DFT results

## ScTaO4 (P21, #4)
PBEsol results
ΔHf: -3.25 eV/atom

## In (Fm-3m)
PBEsol results
average volume per atom: 25.5 Å3/atom
experiment: In (I4/mmm): volume = 26.02 Å³/atom (diffraction)

## GaAl2As3 (Imm2, #44), ε_biax = +1% in the (001) plane
PET-MAD-S 1.6 (machine-learned potential) results
average volume per atom: 23.1 Å3/atom

## AlB5N6 (R3)
GFN1-xTB (tight binding) results
orientationally averaged effective hole mass (harmonic average): 1.042 m0

## Ge7SeTe6 (R3, #146), ε_biax = -1.2% in the (0001) plane
PBEsol results
orientationally averaged effective hole mass (harmonic average): 0.126 m0
strain-induced change in total energy: 2.310 meV/atom
average in-plane stress (σxx + σyy)/2 (tensile > 0): -1.196 GPa

## B6N5As (R32, #155), at a pressure of 4.5 GPa
GW (G0W0@PBE) results
theoretical smallest valence-to-conduction band gap at the same k-point: 2.533 eV

## CuGaSTe (I212121, #24), -2.4% biaxial strain in (010), no Poisson relaxation
PBE+D3(BJ) results
orientationally averaged effective hole mass (harmonic average): 0.162 m0
strain-induced change in total energy: 11.72 meV/atom
average in-plane stress (σxx + σyy)/2 (tensile > 0): -3.830 GPa

## InSbSeTe2 (Cm, #8)
PET-MAD-S 1.6+D3(BJ) (machine-learned potential) results
Hill-averaged shear modulus GH: 10.44 GPa
aggregate Young's modulus Y (VRH): 27.82 GPa